- ZrTiSi₂ in Pmmm: GGA-PBEsol average DOS within approximately ±0.2 eV of the Fermi level 0.509 states/eV per atom, mean Fermi velocity ⟨vF⟩ 4.666 10⁵ m/s
- Ni₂HfSnO₆ in R3: GGA-PBE electron effective mass 2.32 m_0
- Pt2RuNiGe4 in Pm, at 1.5 GPa: RPBE calculated band-gap energy 0.00 eV
- Pd₅CoSi₂Ge in Amm2, -3% [100] uniaxial strain: GGA-PBEsol mean atomic volume 13.6 Å³/atom
- NaBiTi2O6 in C2/m, +1% biaxial strain in the (100) plane: GGA-PBE mean atomic volume 15.9 Å³/atom
- hexagonal GeSb₂Te₄ in R3̄m: HSE (remark: doubtful: the step to a band edge, which was taken from another method's bands, may not hold here) calculated band-gap energy 0.56 eV
- Ir5B4 in P63/mmc: GGA-PBEsol average DOS within approximately ±0.4 eV of the Fermi level 0.395 states/eV per atom
- GeSiC2 in P63mc: HSE06@PBE calculated band-gap energy 3.24 eV
- WCoCuAl in P4mm: r²SCAN mean atomic volume 12.7 Å³/atom
- Sr₂ZrTaO₆ in P4/mmm: MACE-MPA-0 (machine-learned potential) mean atomic volume 14.0 Å³/atom
- HfSe₂, 2D sheet, biaxially strained in plane by +1.6%: r²SCAN (remark: without LO-TO splitting) highest optical phonon frequency at Γ 223 cm^-1
- Zn₂STe in R3m: GGA-PBEsol mean atomic volume 24.0 Å³/atom
- Bi₂WO₆ in Aea2: GGA-PBE calculated band-gap energy 1.76 eV
- TaNbMo₂Co₁₂ in P6̄m2, +1% (0001) biaxial strain: LAK (remark: doubtful) average DOS within approximately ±0.4 eV of the Fermi level 0.773 states/eV per atom, spin polarisation of the electronic states near the Fermi level -18.43 %, maximum site-projected spin moment 1.094 μB
- W₂Mo₂S₇Te in P3m1, +0.75% (0001) biaxial strain: GFN1-xTB (tight binding) ΔE vs. the undeformed cell 1.286 meV/atom, ⟨σ∥⟩ (tension positive) 1.557 GPa
- CaFeSi2O6 in C2/c, spins ferromagnetic: GGA-PBEsol mean atomic volume 11.0 Å³/atom [expt.: CaFeSi2O6 (C2/c): volume = 11.23 Å³/atom (100 K, diffraction)]